Q: What does r2SCAN+SOC give for ZrV2N3 in P4/nmm?
A: The volume is 10.0 Å³ per atom.

Q: What does HSE06 give for TaWMo2C4 in P2/m?
A: The density of states within about 0.2 eV of the Fermi level is 0.421 states/eV per atom.

Q: What does HSE06 give for Ba2CdTe2F2 in P-4m2?
A: The volume is 28.6 Å³ per atom.

Task: estimate the PBEsol result for InGa3P3As in R3m.
Answer: energy of formation -0.30 eV per atom

Task: estimate the GLLB-SC result for MgS2 in Pnnm.
Answer: calculated smallest direct gap 3.526 eV

Q: What does PBEsol give for CsNaAg2Te2 in P-3m1?
A: The energy of formation is -0.58 eV per atom.

Q: What does r2SCAN+SOC give for CaAgGe in P6_3/mmc (remark: doubtful)?
A: The density of states within about 0.2 eV of the Fermi level is 0.502 states/eV per atom.

Task: estimate the M11-L result for Ag2Zn in I4/mmm.
Answer: density of states within about 0.2 eV of the Fermi level 0.290 states/eV per atom and mean Fermi velocity 11.27 10⁵ m/s

Task: estimate the r2SCAN result for Ir3Co2 in I4/mmm.
Answer: density of states within about 0.4 eV of the Fermi level 1.125 states/eV per atom, spin polarisation near the Fermi level -14.17 % and largest spin moment on one atom 1.921 μB

Task: estimate the r2SCAN result for Fr2RbH3 in I4/mmm.
Answer: mean electron mass 0.45 electron masses

Task: estimate the r2SCAN result for VCrO2 in R-3m (remark: not the ground state; doubtful: it relaxed to a cell whose proportions differ from the given one's by over 8%).
Answer: density of states within about 0.2 eV of the Fermi level 0.416 states/eV per atom, mean Fermi velocity 2.535 10⁵ m/s, spin polarisation near the Fermi level 34.03 % and largest spin moment on one atom 3.057 μB

Q: What does HSE06 give for Mg3Ga2O6 in R3m (-0.8% biaxial strain in the (0001) plane)?
A: The calculated smallest direct gap is 4.507 eV.

Q: What does r2SCAN give for TiNbGe in Pmm2?
A: The energy of formation is -0.58 eV per atom.

Q: What does r2SCAN+SOC give for Li2PtS2 in Cmc21?
A: The hole mass (harmonic mean over directions) is 1.053 m_e.

Task: estimate the PBEsol result for yttrium orthovanadate in I4_1/amd.
Answer: lowest optical phonon at the zone centre (negative if imaginary) 87.86 cm⁻¹, mean lattice thermal conductivity at 300 K 8.580 W/(m K), lattice thermal conductivity across the c axis at 300 K 7.553 W/(m K), lattice thermal conductivity along the c axis at 300 K 10.63 W/(m K) and mean lattice thermal conductivity at 300 K with a single isotope of each element 8.588 W/(m K)
Experimentally, it has a thermal conductivity of 7 W/(m K) (single crystal, along a, undoped, approximate literature average), a thermal conductivity of 8.9 W/(m K) (in the basal plane, 295 K, quasi-one-dimensional flash method) and a thermal conductivity of 9.5 W/(m K) (single crystal, along c, undoped, approximate literature average).

Q: What does r2SCAN give for ZrAuPb in P-6m2 (on the lattice of ZrAuGa)?
A: The density of states within about 0.4 eV of the Fermi level is 0.509 states/eV per atom and the highest zone-centre vibration of the computed cell is 231.5 cm⁻¹.

Q: What does LDA (VWN) give for Ni5Ag in P4/mmm (on the lattice of Pd5Ag) (remark: doubtful: a control may not isolate what it is meant to, or may not be quite as described)?
A: The net moment is 0.54 μB per atom.

Q: What does r2SCAN give for SrPtAuZn in R3m?
A: The density is 10.04 g/cm³, the mean distance to the nearest neighbour is 2.764 Å, the lattice constant a is 4.439 Å, the lattice constant c is 15.85 Å and the mean distance from the Au site to its 7 nearest neighbours is 2.816 Å.

Task: estimate the PET-OMat-S (machine-learned potential) result for δ-Pd2Al3 in P-3m1.
Answer: volume 16.3 Å³ per atom

Q: What does rMS-RPBEl give for BaFeZnF6 in P312?
A: The volume is 16.7 Å³ per atom.

Q: What does HSE06 give for Ti2PtAl3 in R-3m?
A: The shear modulus (Hill average) is 101.7 GPa, the Young's modulus (Hill average) is 249.4 GPa, the elastic constant C11 is 265.9 GPa, the elastic constant C12 is 70.20 GPa, the elastic constant C13 is 93.42 GPa and the elastic constant C33 is 331.2 GPa.

Task: estimate the TM result for TiHfSSe3 in P3m1 (at 1.5 GPa).
Answer: density of states within about 0.2 eV of the Fermi level 0.142 states/eV per atom

Q: What does PET-OMat-S (machine-learned potential) give for HfPb2GeO8 in Cmm2?
A: The shear modulus (Hill average) is 70.65 GPa, the Young's modulus (Hill average) is 184.1 GPa, the Poisson's ratio (Hill average) is 0.303, the longitudinal speed of sound in a polycrystal is 5.410 km/s, the transverse speed of sound in a polycrystal is 2.877 km/s and the elastic Debye temperature is 408.4 K.

Q: What does MS0 give for Sn2TiS2Se4 in P-3m1 (remark: doubtful: it includes the strain energy of another functional's geometry)?
A: The energy of formation is -0.65 eV per atom.